DFT results

Crystal, Space group, System, Functional, Cell volume per atom [Å^3/atom], expt.
InGa3As4, P-43m, -, PBE+D3, 24.6, -
TiVC₂, "Imma, No. 74", -, DFT-PBEsol, 9.3, -
MgZnO₂, "P3m1, No. 156", -1.5% biaxial strain in the (0001) plane, rigid-ion Morse (force field), 11.7, -
BaPbTi₂O₆, "P4/mmm, No. 123", -, DFT-PBEsol, 12.3, -
HfTiO₄, "Pmmn, No. 59", at 15 GPa, PET-MAD-S 1.6 (machine-learned potential), 9.8, -
CdMn₃Se₄, "P3m1, No. 156", -, MACE-MPA-0 (machine-learned potential), 27.5, -
Ta₃SbO₁₀, "Pmm2, No. 25", -, r2SCAN+D3(BJ), 13.7, -
CaZn2Sb2, P-3m1, -, PET-MAD-S 1.6 (machine-learned potential), 25.4, volume 25.50 Å³/atom (diffraction)
PbSnO₃, "I4/m, No. 87", -, MACE-MPA-0 (machine-learned potential), 17.8, PbSnO3 (Fd-3m): volume 15.39 Å³/atom (diffraction)
Sn3SiO8, P2/m, -, rigid-ion Morse (force field), 11.0, -
YScO₃, "P6₃/mmc, No. 194", +0.8% uniaxial strain along [1-100], DFT-PBE, 13.8, -
PbSn₄Se₅, "I4/mmm, No. 139", -, DFT-PBEsol, 26.8, -
AuLi₇O₄, "R3̄m, No. 166", at 8 GPa, DFT-PBE, 11.4, -
SnSTe, "P3m1, No. 156", at 4 GPa, PBE+D3(BJ), 24.0, -
ε-CoSi, -, +1% uniaxial strain along [001], DFT-PBE, 10.9, -
FePt₂Ni, "P4/mmm, No. 123", +1% uniaxial strain along [001], SevenNet-0 (machine-learned potential), 13.6, -